1. Lu-Cu-Ga compound LuCu2Ga in Fm-3m, cubic: a learned potential, Reuss's bound at 300 K, on a structure that the potential relaxed and DFT didn't Reuss bulk modulus at 300 K from a machine-learning interatomic potential 100.3 GPa
2. RuSb2Te in P2_1/c, monoclinic: r2SCAN+rVV10 magnetic moment per atom 0.00 μ_B/atom
3. CsAl3 in I-4m2: r2SCAN meta-GGA magnetic moment per atom 0.00 μ_B/atom
4. lithium protactinium oxide (LiPaO3) in R3c, rhombohedral: DFT (PBEsol) theoretical minimum direct energy gap 3.38 eV
5. LaCu3Se3 in P-31m: a calculation of effective masses (r2SCAN on HSE06's structure, without spin-orbit coupling) abs(Ev↑ − Ev↓) 0.00 eV, direction-averaged effective mass of electrons or holes, whichever is heavier (r2SCAN) 1.04 m₀
6. hafnium niobium hydride (Hf3Nb3H) in Pmm2, orthorhombic: r2SCAN meta-GGA formation energy from the elements -0.06 eV per atom
7. Hg3TeF6 in P1: rev-vdW-DF2 atomic volume 20.2 Å³/atom
8. lanthanum lutetium selenide (La3LuSe6) in Pnnm, orthorhombic: r2SCAN meta-GGA electronic contribution to the dielectric constant 7.84
9. Rh-Sn compound RhSn2 in I4/mcm, tetragonal: r2SCAN meta-GGA magnetic moment per atom 0.00 μ_B/atom
10. CsNi2Te2 in I4/mmm: r2SCAN+rVV10 atomic volume 25.9 Å³/atom
11. Rb2Te2 in Pbam: HSE06 hybrid DFT theoretical minimum direct energy gap 1.74 eV
12. strontium tungsten oxide (Sr2WO5) in C2/m, monoclinic, nonmagnetic calculation: r2SCAN meta-GGA ρ 6.73 g/cc, E_coh per atom 6.19 eV per atom
13. Hf2NbS6H in Cm, monoclinic: r2SCAN+D4 maximum local magnetic moment 0.77 μB, net magnetization 0.00 T, energy of the lowest non-ferromagnetic order relative to the ferromagnetic state -12 meV per magnetic atom
14. MgRbSbCl6 in F-43m, cubic: r2SCAN+rVV10 atomic volume 29.8 Å³/atom
15. lithium strontium iron silicide (LiSrFe4Si4) in P4/mmm, tetragonal: r2SCAN meta-GGA ρ 4.61 g/cc, E_coh per atom 4.22 eV per atom, Fermi-level density of states 0.325 per eV per atom
16. Zr-Ti-Ni compound ZrTiNi in Imma, orthorhombic: r2SCAN meta-GGA magnetic moment per atom 0.00 μ_B/atom
17. palladium indium selenide (Pd5InSe) in P4/mmm, tetragonal: r2SCAN meta-GGA electrical resistivity due to phonon scattering at 300 K in the direction of highest conductivity, calculated with r²SCAN 26.28 μΩ·cm, resistivity ratio of the least conductive to the most conductive direction at the r2SCAN level 1.4, electrical resistivity due to phonon scattering at 77 K, calculated with Ziman's formula and the r2SCAN functional 6.03 μΩ·cm, temperature coefficient of the phonon-limited resistivity at 300 K in r2SCAN 0.35 % per K, electron momentum relaxation time at 300 K (Drude model) 13.0 fs, intraband plasma energy at the r2SCAN level 3.40 eV
18. gadolinium iron hydride (GdFe2H6) in F-43m, cubic: HSE06 hybrid DFT atomic volume 8.1 Å³/atom
19. otavite (CdCO3) in R-3c: PBEsol, at 300 K with vibrations atomic volume at 300 K with phonon contributions (PBEsol) 11.55 Å³/atom [expt.: volume = 11.39 Å³/atom (diffraction)]
20. Ba-Ni-Sn compound BaNi2Sn in P6_3/mmc, hexagonal: r2SCAN meta-GGA ρ 6.66 g/cc, energy relative to competing phases 125 meV atom⁻¹, E_coh per atom 3.95 eV per atom, Fermi-level density of states 0.76 per eV per atom
21. lanthanum technetium hydride (La2TcH6) in Fm-3m, cubic: r2SCAN meta-GGA atomic volume 11.9 Å³/atom
22. hexagonal Li3P in P63/mmc: r2SCAN+rVV10 formation energy from the elements -0.79 eV per atom
23. sodium lithium magnesium arsenide (NaLiMg2As2) in P4/nmm, tetragonal: DD-r2SCANH with spin-orbit coupling theoretical energy gap 2.46 eV
24. TiNaON in Pbcm, orthorhombic: r2SCAN meta-GGA atomic volume 12.8 Å³/atom
25. Y4B5C4 in Immm, orthorhombic: isotropic Eliashberg theory in r2SCAN superconducting transition temperature from isotropic Eliashberg theory 6.4 K
26. strontium calcium indium nitride (SrCaInN) in Cmcm, orthorhombic: DFT (PBEsol) formation energy from the elements -0.69 eV per atom
27. palladium monotelluride in R-3m, rhombohedral: r2SCAN+rVV10, from the Fermi surface average plasma frequency 5.31 eV
28. SbN2F7 in Cm: HSE06 hybrid DFT theoretical energy gap 7.01 eV
29. sodalite-type Al6Cd4O12S, temperature: 300: Boltzmann equation in r2SCAN mean ratio of phonon line width to phonon frequency at 300 K (DFT-BTE, r2SCAN) 1.2 %
30. BiInTeSe2 in P3m1: HSE06 with spin-orbit coupling Rashba spin-orbit coupling parameter at the top of the valence band in HSE06 1.82 eV Å, HSE06-calculated overall uniaxial share of spin polarisation at the conduction band edge 49 %, HSE06 lowest direct band gap minus fundamental band gap, both including spin–orbit coupling 0.11 eV, overall uniaxial spin fraction at the valence band maximum in HSE06 50 %, ΔE_valley (VBM, HSE06) 0.000 meV
31. sodium potassium niobate in R3, rhombohedral: r2SCAN+rVV10 (remark: without LO-TO splitting) highest Γ-point phonon frequency 926 cm^-1
32. magnesium zinc titanium oxide (MgZnTiO4) in Imma, orthorhombic: HSE06 hybrid DFT magnetic moment per atom 0.00 μ_B/atom